formula & space group & theory & bulk resistivity at room temperature [μΩ cm] & measured \\
\hline
Na2TaN2 & P-3m1 & DFT (PBEsol) & 22.7 & - \\
lanthanum cobalt germanide (LaCoGe$_{2}$) & Cmcm & DFT (PBEsol) & 27.2 & - \\
cobalt nickel silicide (CoNiSi$_{4}$) & P4/mmm & DFT (PBEsol) & 6.9 & - \\
ScRh$_{2}$In intermetallic & P4/mmm & DFT (PBEsol) & 16.4 & - \\
delafossite CoPdO2 & R-3m & DFT (PBEsol) & 4.5 & resistivity 3.1 μΩ cm (delafossite 3R, in the basal plane, 295 K, four-wire transport on focused-ion-beam-patterned crystal) \\
Re$_{2}$Be intermetallic & P6$_{3}$/mmc & DFT (PBEsol) & 16.6 & - \\
MgRh$_{2}$Ga intermetallic & Fm-3m & DFT (PBEsol) & 3.6 & - \\
Y3InN & Pm-3m & DFT (PBEsol) & 22.6 & - \\
ordered Hf$_{0.5}$Zr$_{0.5}$Si & Amm2 & DFT (PBEsol) & 12.2 & - \\
lanthanum rhodium hydride (LaRhH$_{3}$) & Pm-3m & DFT (PBEsol) & 15.4 & - \\
KCu2S2 & I4/mmm & r2SCAN meta-GGA & 49.5 & - \\
LiCu2Al & Fm-3m & r2SCAN meta-GGA & 4.3 & - \\
Sc$_{3}$CS$_{2}$ & P-3m1 & DFT (PBEsol) & 20.3 & - \\
zirconium ruthenium silicide (ZrRu$_{2}$Si$_{2}$) & I4/mmm & DFT (PBEsol) & 22.2 & - \\
CaBeAl2Si & I4mm & r2SCAN meta-GGA & 21.7 & - \\
ZnCaGeH & P4/nmm & r2SCAN meta-GGA & 23.5 & - \\
calcium copper nitride (CaCuN) & P4/mmm & DFT (PBEsol) & 60.4 & - \\
Pd5InGe & P4/mmm & DFT (PBEsol) & 7.8 & - \\
ScNbC2 & R-3m & DFT (PBEsol) & 20.4 & - \\
LaNiAs & P-6m2 & r2SCAN meta-GGA & 58.6 & - \\
lanthanum actinium iodide (LaAcI$_{2}$) & P-3m1 & DFT (PBEsol) & 25.2 & - \\
YbPb2 & Cmmm & r2SCAN meta-GGA & 24.0 & - \\
lutetium zirconium antimonide (LuZrSb) & P4/nmm & DFT (PBEsol) & 43.8 & - \\
CaZn$_{5}$ intermetallic & P6/mmm & r2SCAN meta-GGA & 12.2 & - \\